{"formula": "rhombohedral ordered Cd0.75Hg0.25Te", "sg": "R3m", "case": "Sb-on-Te substitution (Sb_Te) (site 4 of 4), 1 of 16 replaced", "xc": "AM05", "calculated widest gap near the Fermi level [eV]": 0.243, "calculated gap between filled and empty levels [eV]": 0.000, "experiment": "Cd0.75Hg0.25Te (alloy, F-43m): optical gap = 1.03 eV (film, electrodeposited, annealed at 300 C, optical absorption)"}
{"formula": "Cs2SiF6", "sg": "Fm-3m", "case": "neutral Cu interstitial, 36-atom cell", "xc": "HSE06+D3(BJ)", "remark": "doubtful", "calculated widest gap near the Fermi level [eV]": 1.926}
{"formula": "Ba2YInTe5", "sg": "P21", "xc": "HSE03", "calculated widest gap near the Fermi level [eV]": 1.276, "calculated gap between filled and empty levels [eV]": 1.276, "experiment": "Ba2YInTe5 (Cmc21): band gap = 1.36 eV (powder, diffuse reflectance)"}
{"formula": "monoclinic HfSnGe2O8", "sg": "C2", "case": "neutral Hf-on-Ge antisite (Hf_Ge) (site 1 of 2), 24-site supercell", "xc": "HSE06@PBE", "calculated widest gap near the Fermi level [eV]": 4.574, "calculated gap between filled and empty levels [eV]": 4.574}
{"formula": "rhombohedral SnSi5C6", "sg": "R3", "case": "In-on-Si substitution (In_Si) (site 1 of 3), 10% In doping", "xc": "revPBE+D3", "calculated widest gap near the Fermi level [eV]": 1.953, "calculated gap between filled and empty levels [eV]": 0.000}
{"formula": "monoclinic ordered MoS0.75Te1.25", "sg": "Cm", "case": "As-on-S substitution (As_S) (site 3 of 3), 8.33% As doping", "xc": "rVV10", "remark": "doubtful", "calculated widest gap near the Fermi level [eV]": 0.504}
{"formula": "MgCd2ZnS4", "sg": "P3m1", "case": "under +0.5% of biaxial strain in the (0001) plane", "xc": "HSE06@PBE", "calculated widest gap near the Fermi level [eV]": 2.635, "calculated gap between filled and empty levels [eV]": 2.635}
{"formula": "GeSi3", "sg": "Pmm2", "xc": "revPBE", "calculated widest gap near the Fermi level [eV]": 0.552, "calculated gap between filled and empty levels [eV]": 0.552}
{"formula": "stishovite (silica)", "sg": "P4_2/mnm", "case": "neutral vacancy on the O sublattice (V_O), 24-site supercell", "xc": "HSE06@PBE", "calculated widest gap near the Fermi level [eV]": 4.930, "calculated gap between filled and empty levels [eV]": 4.930, "experiment": "undoped SiO2 (P42/mnm): optical gap = 8.75 eV (single crystal, 290 K, optical absorption threshold)"}
{"formula": "CuPt-ordered GaP0.5As0.5", "sg": "R3m", "xc": "DFT (LDA)", "calculated widest gap near the Fermi level [eV]": 0.882, "calculated gap between filled and empty levels [eV]": 0.882, "experiment": "GaP0.5As0.5 (alloy, F-43m): band gap = 2.0 eV (300 K)"}
{"formula": "orthorhombic MgZnSiO4", "sg": "Imma", "xc": "HSE06@PBE", "calculated widest gap near the Fermi level [eV]": 4.890, "calculated gap between filled and empty levels [eV]": 4.890}
{"formula": "orthorhombic MgTiN2", "sg": "Pnma", "case": "O-on-N substitution (O_N) (next to 2 Mg and 3 Ti), 1 of 16 replaced", "xc": "DFT-r2SCAN", "calculated widest gap near the Fermi level [eV]": 1.242, "calculated gap between filled and empty levels [eV]": 0.000}
{"formula": "WO3", "sg": "Cmcm", "case": "F substituting for O (next to 2 W), 4.17% F", "xc": "DFT-PBEsol", "calculated widest gap near the Fermi level [eV]": 0.484, "calculated gap between filled and empty levels [eV]": 0.000, "experiment": "WO3 (P21/c): band gap = 2.7 eV (n-type)"}
{"formula": "trigonal YLuO3", "sg": "P3m1", "xc": "PBE0", "calculated widest gap near the Fermi level [eV]": 6.534, "calculated gap between filled and empty levels [eV]": 6.534}
{"formula": "tetragonal ordered Zr0.5Hf0.5O2", "sg": "P-4m2", "xc": "DFT-PBEsol", "calculated widest gap near the Fermi level [eV]": 4.220, "calculated gap between filled and empty levels [eV]": 4.220}
{"formula": "monoclinic VSeO4", "sg": "P2_1/c", "xc": "DFT-HSE06", "remark": "doubtful", "calculated widest gap near the Fermi level [eV]": 3.131}
{"formula": "orthorhombic lead(II) oxide", "case": "neutral interstitial Cu (Cu_i), 32-site supercell", "xc": "DFT (LDA)", "calculated widest gap near the Fermi level [eV]": 1.298, "calculated gap between filled and empty levels [eV]": 0.000, "experiment": "undoped PbO (Pbcm): band gap = 2.7 eV (at an unstated temperature)"}
{"formula": "4H-silicon carbide", "case": "P-on-C substitution (P_C) (site 1 of 2), 1 of 16 replaced", "xc": "DFT-PBE", "calculated widest gap near the Fermi level [eV]": 1.007, "calculated gap between filled and empty levels [eV]": 0.000, "experiment": "undoped SiC (4H, P63mc): band gap = 3.26 eV (below 5 K)"}
{"formula": "orthorhombic chromium vanadate", "sg": "Cmcm", "case": "Hf-on-vanadium substitution (Hf_V), 16.7% Hf doping", "xc": "DFT-PBE", "calculated widest gap near the Fermi level [eV]": 0.617, "calculated gap between filled and empty levels [eV]": 0.000, "experiment": "undoped CrVO4 (orthorhombic CrVO4-type (phase III), Cmcm): band gap = 2.62 eV (powder, 300 K, optical absorption)"}
{"formula": "trigonal Bi2O2S (bismuth oxysulfide)", "sg": "P-3m1", "xc": "mBJ", "calculated widest gap near the Fermi level [eV]": 2.400, "calculated gap between filled and empty levels [eV]": 2.400}
{"formula": "orthorhombic ordered Mg0.875Zn0.125S", "sg": "Cmmm", "case": "neutral vacancy on the S sublattice (V_S) (site 2 of 3), 32-site supercell", "xc": "RPBE", "calculated widest gap near the Fermi level [eV]": 1.821, "calculated gap between filled and empty levels [eV]": 1.821}
{"formula": "NaSr2O6Cl", "sg": "Fm-3m", "xc": "HSE06@PBE", "remark": "doubtful", "calculated widest gap near the Fermi level [eV]": 3.176}
{"formula": "rhombohedral HfSiC2", "sg": "R3m", "case": "neutral Si-on-Hf antisite (Si_Hf), 28-site supercell", "xc": "HSE06@PBE", "calculated widest gap near the Fermi level [eV]": 2.139, "calculated gap between filled and empty levels [eV]": 2.139}
{"formula": "CsRbFCl", "sg": "P4mm", "xc": "PBE0", "calculated widest gap near the Fermi level [eV]": 6.991, "calculated gap between filled and empty levels [eV]": 6.991}